Calculated properties

hafnium tin oxide HfSnO₄ in Cmmm, under uniaxial strain of +1.2% in the [001] direction
functional: HSE06@PBE
theoretical lowest direct bandgap: 4.117 eV

In3AlP2As2 in Cm
functional: HSEsol
theoretical lowest direct bandgap: 1.030 eV

ordered In₀.₅GaAl₀.₅O₃ in R3, under uniaxial strain of +3% in the [11̄00] direction
functional: GGA-PBEsol
average volume per atom: 10.3 Å³ per atom

Zr₄Al₂CN in P312
functional: GGA-PBE
remark: doubtful: it includes the strain energy of another functional's geometry
formation energy: -0.98 eV per atom

Fe₄PtNi₃ intermetallic in I4/mmm, in the Fe₄CoNi₃ lattice
functional: PW91
density of states within about 0.2 eV of the Fermi energy: 0.683 states/eV per atom
spin polarisation near the Fermi level: -8.49 %
maximum local spin moment: 2.497 Bohr magnetons

zincblende InAs
functional: AM05
average volume per atom: 28.9 Å³ per atom
experimental value: volume = 27.79 Å³/atom (diffraction)

Fe₄Co₃Pd intermetallic in Im3̄m
functional: GGA-PBEsol
minimum optical phonon frequency ω_min at the Γ point (imaginary modes negative): -75.19 1/cm

titanium chromium nitride Ti₂CrN₃ in P3̄m1, +6.75% [11̄00]/[0001] shear strain
functional: r²SCAN
magnetization M: 0.44 μB per atom

vanadium tantalum nitride VTa₂N₃ in P6̄m2
functional: GGA-PBE
remark: doubtful
density of states within about 0.2 eV of the Fermi energy: 0.075 states/eV per atom

strontium zinc osmium oxide SrZnOsO₄ in I4mm, pressure: 3 GPa
functional: r2SCAN+SOC
density of states within about 0.2 eV of the Fermi energy: 0.394 states/eV per atom

tantalum oxide Ta₂O₅ in Pmmn, +1% (001) biaxial strain, out-of-plane dimension fixed
functional: GGA-PBE
mean distance to the closest neighbouring atom: 1.939 angstrom
minimum first-shell distance around Ta: 1.898 angstrom
d_max from Ta to its first coordination shell: 2.246 angstrom

PbCdSSe in P4/mmm
functional: GGA-PBEsol
density of states within about 0.2 eV of the Fermi energy: 0.155 states/eV per atom
Fermi velocity averaged over the Fermi surface: 6.710 10⁵ m/s
Hill-averaged shear modulus GH: 28.88 GPa
E_Hill: 75.03 GPa
elastic constant C11: 93.80 GPa
elastic constant C12: 59.55 GPa

Ba₂CuTeSe₆ in I4/m
functional: PET-OMat-S (machine-learned potential)
elastic constant C11: 75.66 GPa
elastic constant C12: 69.07 GPa
elastic constant C13: 11.38 GPa
elastic constant C33: 54.23 GPa
elastic constant C44: 7.09 GPa

indium telluride InTe, ultrathin sheet, in the InSe lattice
functional: PET-MAD-S 1.6 (machine-learned potential)
remark: without LO-TO splitting
highest optical phonon frequency at Γ: 228 1/cm

titanium iridium nickel silicide Ti₄IrNi₃Si₄ in Pm
functional: r²SCAN
density of states within about 0.4 eV of the Fermi energy: 0.567 states/eV per atom

Ga₆Sb₅As in P3m1
functional: PBE0
remark: doubtful: the step to a band edge, which was taken from another method's bands, may not hold here
theoretical lowest direct bandgap: 0.767 eV